[HISS] orthorhombic CsPbBr3: atomic volume = 39 A^3/atom [expt.: volume 39.83 Å³/atom (diffraction)]
[r2SCAN] SnO2 (space group No. 61) (remark: without LO-TO splitting): highest Γ-point phonon frequency = 766 cm-1 [expt.: SnO2 (rutile, P42/mnm): highest zone-centre phonon 779.5 cm⁻¹ (powder, 80 K, Raman spectroscopy)]
[HSE06] Zr2S (space group No. 194): N(E) within ~0.2 eV of E_F = 0.315 states/eV per atom
[PBEsol] 15R-ZnS (space group No. 160), (0001) biaxial strain, ε = +1.6%: atomic volume = 20 A^3/atom [expt.: unstrained ZnS (15-layer polytype, R3m): volume 19.85 Å³/atom (diffraction)]
[EAM (force field)] Pd2AuCu (space group P4/mmm): elastic stiffness c44 = 66.05 GPa, ν (Hill average) = 0.377, polycrystalline longitudinal sound velocity = 4.082 km s⁻¹, aggregate shear-wave velocity V_S = 1.812 km s⁻¹, Debye temperature from elastic wave velocities = 249.0 K
[r2SCAN+rVV10] Cr4Zn (space group No. 87): N(E) within ~0.2 eV of E_F = 0.778 states/eV per atom
[r2SCAN] FeCN2 (space group No. 166): D_calc = 3.886 g cm⁻³, average distance from each atom to its closest neighbor = 1.460 Å, unit-cell parameter a = 3.145 Å, lattice constant c = 14.35 Å, average of the 6 shortest interatomic distances from the Fe site = 2.157 Å
[PBEsol] W3NbSi2C6 (space group P3m1): N(E) within ~0.4 eV of E_F = 0.467 states/eV per atom, elastic stiffness c11 = 326.0 GPa, elastic stiffness c12 = 139.0 GPa, elastic stiffness c13 = 186.5 GPa, elastic stiffness c33 = 433.4 GPa, elastic stiffness c44 = -4.33 GPa
[HSE06] Cs3Li3Sb2 (space group R-3m): lowest q = 0 optical phonon frequency ν_opt (minus sign if imaginary) = 30.11 cm-1
[MACE-MPA-0 (machine-learned potential)] BaLaPt4 (space group No. 216): polycrystalline shear modulus in the Voigt-Reuss-Hill approximation = 35.65 GPa, Hill Young's modulus E_H = 96.88 GPa, elastic stiffness c11 = 150.8 GPa, elastic stiffness c12 = 96.11 GPa, elastic stiffness c44 = 42.57 GPa, ν (Hill average) = 0.359
[r2SCAN] PtLi2Cu4 (space group No. 139): atomic volume = 14 A^3/atom
[vdW-DF-C09] zircon-type YVO4 (remark: doubtful: it includes the strain energy of another functional's geometry): enthalpy of formation = -3.3 eV atom⁻¹
[PBEsol+DMFT] Mo2Al3 (space group C2/m): largest persistent d-electron local moment in the paramagnet = 0.153 Bohr magnetons, largest instantaneous d-shell moment m_inst = 1.748 Bohr magnetons, quasiparticle mass enhancement factor m*/m_b = 1.129
[r2SCAN+rVV10] MoMn2Si (space group No. 225): N(E) within ~0.2 eV of E_F = 0.482 states/eV per atom, ⟨v_F⟩ = 2.192 10⁵ m/s
[r2SCAN+D3(BJ)] Al2HfN2 (space group No. 166): enthalpy of formation = -1.1 eV atom⁻¹
[HSE06+D3(BJ)] ordered Ta0.5Nb1.5Se (space group No. 99), (001) biaxial strain, ε = +3%: theoretical bandgap energy = 0.0 eV